Computed values

DFT-PBEsol gives the (001) face of ZnMg2Si2 (space group P2/c) (13.3 Å slab) a calculated band gap of 0.0 eV.
HSE06@PBE predicts that Ge2SnSi3N8 (space group C2) has a calculated band gap of 3.8 eV.
DFT (LDA) gives W4As4IBr3 (space group Pm) a calculated band gap of 0.0 eV.
HSEsol predicts that Ni3Cs2Se4 (space group Fmmm) has a calculated band gap of 1.9 eV.
DFT-PBE gives Fe2BiMnO6 (space group R3) (remark: not the ground state) a calculated band gap of 0.0 eV.
DFT (r2SCAN) predicts that a sheet of Ga2TeSe has a calculated band gap of 1.8 eV.
GLLB-SC predicts that a sheet of WSeS (space group C2/m) (2 layers) has a calculated band gap of 1.9 eV. Experiment gives WSeS (P3m1) an optical gap of 1.89 eV (film, 1 layer, 4 K, reflectance contrast and photoluminescence).
DFT (r2SCAN) predicts that the (001) face of scheelite-type YAsO4 (5.6 Å slab) has a calculated band gap of 4.6 eV.
PBE+D3(BJ) predicts that the (11-20) face of HgCdTe2 (space group R3m) (4.6 Å slab) has a calculated band gap of 1.9 eV.
GW (G0W0 from PBE) gives AlScIn2N4 (space group Cm) a calculated band gap of 1.8 eV.
HSE06@PBE gives an isolated sheet of 3R-MoSe2 (3L) a calculated band gap of 1.4 eV. In experiments on MoSe2 (3-layer polytype, R3m), the optical gap is 1.4 eV (nanostructure, 2 layers, 4 K, photoluminescence).
DFT-PBEsol gives the (11-20) face of YNaS2 (space group R-3m) (9.8 Å slab) a calculated band gap of 1.8 eV. Experiment gives YNaS2 (R-3m) a band gap of 4.01 eV (doped, band edge in photoluminescence excitation).
DFT-PBEsol predicts that EuB6 (space group Pm-3m) has a calculated band gap of 0.0 eV.
r2SCAN+D3(BJ) gives an isolated sheet of β-MgCl2 (space group P-3m1) (1-layer-thick film) a calculated band gap of 7.0 eV. In the lab, bulk MgCl2 (R-3m) shows a band gap of 9.2 eV.
DFT-PBEsol gives GeS (space group R3m) a calculated band gap of 0.2 eV. Measurements on GeS (orthorhombic) find a band gap of 1.6 eV (indirect).
WC gives InGa4N5 (space group C2/m) a calculated band gap of 0.4 eV. Measurements on In0.20Ga0.80N (alloy, P63mc) find a band gap of 2.4 eV (film, 298 K, n-type, corrected for Fermi energy using interpolated electron mass, resonant Raman scattering).
vdW-DF-C09 gives AlScLa2O6 (space group R-3) a calculated band gap of 4.3 eV.
r2SCAN+D3(BJ) predicts that a thin film exposing the (10-10) face of SiO2 (approximately 7 Å thick, with S on the outermost O sites) has a calculated band gap of 1.8 eV.
PW91 predicts that Al2CuCo (space group Pmn2_1) has a calculated band gap of 0.0 eV.
PBE+U predicts that trirutile Fe2TeO6 (remark: not the ground state) has a calculated band gap of 0.0 eV.
DFT-PBE predicts that a thin film exposing the (010) face of Al2Ba3Si2 (approximately 10 Å thick, with La on the outermost Ba sites) has a calculated band gap of 0.0 eV.
DFT-PBE gives TaBi2SbO8 (space group Cm) a calculated band gap of 2.6 eV.
GW (G0W0 from PBE) gives GaInP2N4O2 (space group P1) a calculated band gap of 4.8 eV.
DFT-PBEsol predicts that TiCo2InN (space group P4/mmm) has a calculated band gap of 0.0 eV.
DFT (LDA) predicts that the (100) face of In3As2Sb (space group I-4m2) (6.6 Å slab) has a calculated band gap of 0.2 eV.
HSE06@PBE gives LaYTa2O8 (space group P2) a calculated band gap of 5.9 eV.
PBE+SOC gives a (100) film of WMoSi4 (about 8 Å thick ({001} on the underlying tetragonal axes), with As for the outermost Si) a calculated band gap of 0.0 eV.
PBE0@PBE gives the (001) face of SnF2 (space group P4_12_12) (15.0 Å slab) a calculated band gap of 4.7 eV.
DFT (r2SCAN) predicts that Sn3S2Se4 (space group R3) has a calculated band gap of 0.9 eV.
vdW-DF-cx predicts that the (0001) face of SnMoSi (space group P3_212) (11.7 Å slab) has a calculated band gap of 0.0 eV.
revPBE gives a thin film exposing the (10-11) face of CdMg3 (approximately 7 Å thick, with Ag on the outermost Cd sites) a calculated band gap of 0.0 eV.
HSE06@PBE gives PtRbCsCl6 (space group F-43m) a calculated band gap of 3.3 eV.